Q: What does DFT (PBEsol) give for the (0001) surface of hcp Pb (P63/mmc) (11.9 Å film)?
A: The surface energy is 0.34 J/m².
Experiment gives Pb (fcc, Fm-3m) a mean surface energy of 0.61 J/m² (value for 0 K).

Task: estimate the rev-vdW-DF2 result for SnCuS2 (P4mm).
Answer: volume 20.0 Å³ per atom

Q: What does DFT (PBEsol) give for the Zr_Hf defect (3-fold site) in Hf8C5 (R-3m) (1 in 16) (remark: doubtful: it includes the strain energy of another functional's geometry)?
A: The substitution energy is 0.07 eV.

Q: What does DFT (LDA) give for BiSbTeSe2 (R3m)?
A: The bulk modulus is 45 GPa.
As measured, BiSbTeSe2 (alloy, R-3m) has a bulk modulus of 46.5 GPa (high-pressure X-ray diffraction).

Q: What does DFT (r2SCAN) give for the (100) surface plane of ordered In0.5Ga0.5As (Pmn21) (4.1 Å film)?
A: The ionization energy is 5.64 eV.

Q: What does PET-OMat-S (machine-learned potential) give for MoP (P-6m2)?
A: The formation energy is -0.67 eV per atom.

Q: What does PW91 give for the Fe_Ir defect in PdCoIr2Si8 (Cmmm) (1 in 4)?
A: The density of states within about 0.4 eV of the Fermi level is 0.326 states/eV per atom.

Q: What does DFT (r2SCAN) give for a sheet of InSbSe3?
A: The work function is 5.52 eV.

Q: What does PET-OMat-S (machine-learned potential) give for the (100) surface plane of PdNiSi2 (Pmn21) (8.5 Å film)?
A: The surface energy is 1.36 J/m².

Q: What does MACE-MPA-0 (machine-learned potential) give for Y3NiPd2Al3 (P-6)?
A: The shear modulus (Hill average) is 33.44 GPa, the Young's modulus (Hill average) is 88.26 GPa, the highest zone-centre vibration of the computed cell is 260.6 cm⁻¹, the energy of mixing from YPdAl and YNiAl in the P-62m structure is 14.65 meV/atom, the Poisson's ratio (Hill average) is 0.320 and the longitudinal speed of sound in a polycrystal is 4.676 km/s.

Task: estimate the DFT (PBE) result for the (100) surface plane of TiCoSi (Pnma) (6.1 Å film).
Answer: mean distance to the nearest neighbour 2.306 Å, distance between the film's outermost nuclei 5.804 Å and shortest distance between two atoms 2.190 Å

Task: estimate the SCAN result for a free-standing 2D crystal of ordered Sn0.5Ge0.5BiSbTe4 (remark: doubtful).
Answer: ionization energy 4.65 eV